compound & symmetry & case & method & remark & K$_{0}$ [GPa] & expt. \\
\hline
W (tungsten) & - & - & PET-OMat-S (machine-learned potential) & - & 293 & bulk modulus = 311 GPa (bcc) \\
rocksalt chromium nitride & Fm$\bar{3}$m & - & MACE-MPA-0 (machine-learned potential) & not the ground state & 145 & bulk modulus = 257 GPa (powder, 300 K, synchrotron X-ray diffraction in a large-volume press) \\
SrZn2PAs & P3m1 & - & MACE-MPA-0 (machine-learned potential) & - & 62 & - \\
PtCo$_{2}$Si$_{6}$ & Immm & - & MACE-MPA-0 (machine-learned potential) & - & 162 & - \\
AlSc$_{3}$N & Pm$\bar{3}$m & - & DFT-LDA & - & 125 & - \\
Nb$_{2}$AlAsS$_{4}$ & P$\bar{3}$m1 & - & PET-OMat-S (machine-learned potential) & - & 88 & - \\
Ba (barium) & I4/mmm & - & DFT (PBEsol) & - & 9 & Ba (Im-3m): bulk modulus = 10 GPa \\
ordered AlP$_{0.6}$As$_{0.4}$ & R3m & - & GFN1-xTB (tight binding) & - & 69 & - \\
Pt (platinum) & - & - & TPSS & - & 272 & bulk modulus = 274.1 GPa (single crystal, 300 K, inelastic X-ray scattering) \\
hexagonal tungsten disilicide & P6$_{2}$22 & - & DFT (PBE) & - & 221 & WSi2 (I4/mmm): bulk modulus = 222 GPa \\
Zn$_{2}$Hg$_{2}$S$_{3}$Se & P3m1 & - & Stillinger-Weber (force field) & - & 76 & - \\
CaC2-type barium peroxide & - & - & MACE-MPA-0 (machine-learned potential) & - & 84 & bulk modulus = 105 GPa \\
Rh (rhodium) & - & - & GFN1-xTB (tight binding) & - & 194 & bulk modulus = 270.4 GPa (298 K, isothermal) \\
tellurium-I & - & - & RPBE+D3 & - & 22 & bulk modulus = 23 GPa (298 K, isothermal) \\
Cr3MoN2 & Imm2 & - & MACE-MPA-0 (machine-learned potential) & - & 200 & - \\
Zr3CN2 & C2/m & C2/m order with 44% unlike pairs & PET-OMAD-S (machine-learned potential) & - & 232 & - \\
In6GaP2As5 & R3m & - & PET-MAD-S 1.6 (machine-learned potential) & - & 59 & - \\
Ga3P2As & P3m1 & on the lattice of In3P2As & PET-OMAD-S (machine-learned potential) & - & 23 & - \\
Ni$_{4}$Pt$_{3}$PdSi$_{8}$ & Pm & - & PET-OMat-S (machine-learned potential) & - & 163 & - \\
Al$_{4}$Cu$_{11}$Ag & P$\bar{4}$m2 & - & PET-OMAD-S (machine-learned potential) & - & 131 & - \\
β-nickel monoaluminide & - & - & DFT (PBEsol) & - & 174 & bulk modulus = 166 GPa \\
SnPdZr & F$\bar{4}$3m & - & optB88-vdW & - & 115 & - \\
stishovite (silica) & P4$_{2}$/mnm & - & r2SCAN meta-GGA & - & 309 & bulk modulus = 316 GPa (stishovite) \\
Pb$_{2}$ZrTiO$_{6}$ (PZT 50/50) & P4/mmm & - & DFT (PBEsol) & - & 179 & PbZr0.5Ti0.5O3 (alloy): bulk modulus = 76 GPa (ceramic, sample possibly porous) \\